Calculated properties

compound	space group	case	theory	result	experiment
V2WRu	Fm-3m	-	r2SCAN	shear modulus 128 GPa; Young's modulus 331 GPa	-
monoclinic NiZrS2	No. 10	-	r2SCAN+rVV10	density 5.28 g/cm³; cohesive energy 5.63 eV/atom; states at Fermi level 0.10 per eV per atom	-
cubic ZrFeRh2	No. 225	-	r2SCAN	largest atomic moment 3.41 μB; magnetisation 0.76 T; size of the spin polarisation at Fermi level 65 %; lead of parallel spins over the best other order 18 meV per magnetic atom	-
tetragonal MnThO	No. 129	-	r2SCAN+rVV10	volume 20.2 Å³/atom	-
orthorhombic CaRh2IrB2	No. 65	-	r2SCAN	density 9.72 g/cm³; cohesive energy 6.09 eV/atom; states at Fermi level 0.16 per eV per atom	-
BaC2	Pa-3	-	PBE	computed band gap 2.62 eV	-
Cs3CoO4	Pmma	-	r2SCAN+U	density 4.48 g/cm³	-
trigonal Ga2HfSe4	No. 156	-	HSE06	computed least direct gap 2.10 eV	-
tetragonal CsCuF4	No. 140	-	r2SCAN+rVV10	formation energy -2.16 eV/atom	-
Cu2B2S3	C2/m	no spin	PBE	volume 15.4 Å³/atom	-
tetragonal ordered Be3As1.5P0.5	No. 137	-	r2SCAN+rVV10	density 3.59 g/cm³; cohesive energy 3.81 eV/atom	-
YAsS	P4/nmm	-	r2SCAN	formation energy -1.78 eV/atom	-
monoclinic Pd7Ag2Hg3Te4	No. 10	-	r2SCAN+rVV10	magnetic moment 0.00 μB/atom	-
monoclinic MnSO4	No. 7	-	PBE	density 2.33 g/cm³; energy above competing phases 6 meV/atom; cohesive energy 4.64 eV/atom	MnSO4 (α, Cmcm): density = 3.46 g/cm³ (X-ray density, from lattice constants)
alpha-GeS	-	-	HSE06	computed least direct gap 1.76 eV	smallest direct gap = 1.59 eV (single crystal, 295 K, photoreflectance)
monoclinic VO	No. 12	element: V	PBEsol+U+V	mean U by linear response 5.92 eV; mean V to the ligands by linear response 0.70 eV; d share of the valence-band top by PBEsol+U+V 80 %	-
RhRu2Sb3S3	Pc	-	PBE	volume 19.1 Å³/atom	-
Co2(PO4)(P2O7)	Amm2	-	r2SCAN+U	volume 12.0 Å³/atom	-
EuCr2Si2	I4/mmm	-	r2SCAN	bulk modulus 80 GPa	-
monoclinic RbTlSbF5	No. 8	-	HSE06	computed least direct gap 5.08 eV	-
Sr2HfReO6	Pmc21	-	r2SCAN	density 8.09 g/cm³; energy above competing phases 36 meV/atom; cohesive energy 6.43 eV/atom	-
rhombohedral Ca2Zr3O8	No. 166	-	r2SCAN	formation energy -3.56 eV/atom	-
monoclinic PdRuF7	No. 4	-	r2SCAN+rVV10	density 4.59 g/cm³; cohesive energy 3.67 eV/atom	-
tetragonal KAuI2	No. 121	-	r2SCAN+rVV10	density 5.37 g/cm³; cohesive energy 2.75 eV/atom	-
orthorhombic Li7AsTe2	No. 63	-	r2SCAN+rVV10	formation energy -1.00 eV/atom	-
monoclinic BPN2F2	No. 4	-	optB86b-vdW	volume 10.9 Å³/atom	-
CdFe2O4 spinel ferrite	-	-	PBE	volume 12.1 Å³/atom	-
tetragonal Cs2PbCl4	No. 139	-	HSE06	formation energy -1.75 eV/atom	-
orthorhombic K2PtP2	No. 63	compare: mixture	PBEsol against the same mixture	energy in PBEsol above the mixture of its competing phases 25 meV per atom	-
monoclinic Mg2Ta7H11	No. 12	-	r2SCAN	density 11.57 g/cm³; energy above competing phases 93 meV/atom; cohesive energy 4.37 eV/atom; states at Fermi level 0.23 per eV per atom	-
rhombohedral LiMg(HF2)3	No. 166	-	PBE	volume 12.0 Å³/atom	-
tetragonal CrOF	No. 109	-	r2SCAN+rVV10	largest atomic moment 2.32 μB; magnetisation 0.00 T; lead of parallel spins over the best other order -8 meV per magnetic atom	-